DFT results

Crystal	Space group	Case	Theory	Remark	Result	experiment
PtCu₃	P6₃/mmc, hexagonal	-	revTPSS	-	density of states within about 0.2 eV of the Fermi level 0.370 states/eV per atom	-
W₂CuRh	Pmm2, orthorhombic	-	PBEsol+DMFT	-	largest lasting moment of a d shell in the paramagnet 0.015 μB; largest instantaneous moment of a d shell 1.262 μB; mass enhancement of the quasiparticles 1.022	-
δ-Ni₂Al₃	P3̄m1, trigonal	-	DFT-r2SCAN	-	density 4.873 g/cm³; mean distance to the nearest neighbour 2.421 Å; lattice constant a 4.001 Å; lattice constant c 4.874 Å; mean distance from the Ni site to its 11 nearest neighbours 2.529 Å	density 4.9 g/cm³, a = 4.036, c = 4.901 Å (hexagonal)
V₂Ru₂PtAu₃	Fmmm, orthorhombic	-	DFT-r2SCAN	doubtful	volume 15.2 Å³ per atom	-
NbRu₃	Pmm2, orthorhombic	cell parameters taken from MoRu₃	OFR2	-	density of states within about 0.2 eV of the Fermi level 1.097 states/eV per atom; mean Fermi velocity 3.677 10⁵ m/s	-
CoC₂N₂S₂	P1̄, triclinic	-	vdW-DF-C09	doubtful: the gap is so narrow that the bands may be inverted	hole mass (harmonic mean over directions) 1.523 m_e	-
TiCu₃S₄	P4̄3m, cubic	-	r2SCAN+SOC	-	calculated band gap 0.00 eV	-
Fr₂Mn₂BrCl₅	Amm2, orthorhombic	under uniaxial strain of +2.4% in the [100] direction, other dimensions fixed	DFT-PBEsol	not the ground state	net moment 1.00 μB per atom	-
Ga₂AlB₃N₂P₄	Cm, monoclinic	-	DFT-PBEsol	-	density 3.717 g/cm³; mean distance to the nearest neighbour 1.867 Å; lattice constant a 17.40 Å; lattice constant b 3.291 Å; lattice constant c 5.795 Å; β of the conventional cell 109.1 °	-
RbKPtC₂	P3m1, trigonal	-	TM	-	volume 24.6 Å³ per atom	-
tungsten triselenide (WSe₃)	Im3̄, cubic	-	GAM	-	energy of formation 0.31 eV per atom	-
SnCd2Zn2Te5	R3m	-	DFT-r2SCAN	-	hole mass (harmonic mean over directions) 0.568 m_e	-
bismuth niobate (BiNbO₄)	C2/c, monoclinic	(001) plane strained biaxially by +2%	DFT-HSE06	-	calculated band gap 3.96 eV	unstrained BiNbO4 (phase not stated): band gap 2.6 eV
K2Li2Cd2Se3S	C2	-	mBEEF	-	calculated smallest direct gap 2.299 eV	-
TaTiSi	P6̄2m, hexagonal	-	DFT-r2SCAN	-	energy of formation -0.66 eV per atom	-
K₂S₂O₅	P2₁/m, monoclinic	-	DFT-PBEsol	-	lattice constant a 7.014 Å; lattice constant b 6.135 Å; lattice constant c 7.568 Å; density 2.315 g/cm³; mean distance to the nearest neighbour 1.770 Å; β of the conventional cell 101.7 °	a = 6.921, b = 6.16, c = 7.537 Å (single crystal, 298 K, single-crystal X-ray diffraction, on the paper's own axes), density 2.3 g/cm³ (298 K)
Ca6S5Se	C2/m	at 8 GPa	DFT-PBEsol	without LO-TO splitting	top optical phonon 311 cm⁻¹	-
aluminum monoxycarbide (Al₂CO)	P4̄m2, tetragonal	(001) plane strained biaxially by -1%	DFT-r2SCAN	-	volume 11.0 Å³ per atom	-
Ti3VMo2Ru2N4	C2	-	DFT-PBEsol	doubtful: it relaxed to a cell whose proportions differ from the given one's by over 8%	longitudinal speed of sound in a polycrystal 7.020 km/s; transverse speed of sound in a polycrystal 3.820 km/s; elastic Debye temperature 563.7 K	-
MgCd₂S₃	P3m1, trigonal	-3% biaxial strain parallel to (0001), zero out-of-plane strain	MACE-MPA-0 (machine-learned potential)	-	energy relative to the unstrained cell 18.07 meV/atom; mean in-plane stress, positive in tension -4.062 GPa	-
dicalcium cuprate (Ca₂CuO₃)	Immm, orthorhombic	(100) plane strained biaxially by -1%	DFT-HSE06	-	lowest optical phonon at the zone centre (negative if imaginary) 166.0 cm⁻¹	-
TiZrV₂N₄	P3m1, trigonal	-	PET-OMat-S (machine-learned potential)	without LO-TO splitting	top optical phonon 728 cm⁻¹	-
ZrTi₂Pd₃Zn₆	Imm2, orthorhombic	-	vdW-DF-cx	-	density of states within about 0.4 eV of the Fermi level 0.481 states/eV per atom	-
Mg2EuAs2	P-3m1	-	DFT-HSE06	doubtful	calculated band gap 1.12 eV	-
BaWAs₃	C2/m, monoclinic	-	PET-OMAD-S (machine-learned potential)	-	energy of formation -0.20 eV per atom	-
BaSrCaAs₂	Cmc2₁, orthorhombic	-	DFT-PBEsol	-	energy of formation -1.15 eV per atom	-
Ge8SiC	Imm2	-	DFT-r2SCAN	-	lattice constant a 3.840 Å; lattice constant b 3.842 Å; lattice constant c 27.28 Å; density 5.125 g/cm³; mean distance to the nearest neighbour 2.333 Å; shortest distance from C to its first shell of neighbours 2.187 Å	-
In₄GaP₄As	Imm2, orthorhombic	-	HSE12s	-	calculated band gap 1.27 eV	-
BaAgPO₄	I4̄, tetragonal	-	DFT-PBEsol	-	lowest optical phonon at the zone centre (negative if imaginary) -39.27 cm⁻¹; mean electronic relative permittivity 2.927; long-wavelength refractive index (mean over directions) 1.711; birefringence (extraordinary less ordinary index) -0.032	-
CrRh₄	I4/m, tetragonal	-	DFT-r2SCAN	-	lowest optical phonon at the zone centre (negative if imaginary) 162.9 cm⁻¹	-
LuTaAs₂	P6₃/mmc, hexagonal	-	optB88-vdW	-	volume 20.2 Å³ per atom	-
KZnSb	F4̄3m, cubic	-	DFT (LDA)	-	shear modulus (Hill average) 14.27 GPa; Young's modulus (Hill average) 38.06 GPa; elastic constant C11 87.34 GPa; elastic constant C12 13.58 GPa; elastic constant C44 6.60 GPa; Poisson's ratio (Hill average) 0.334	-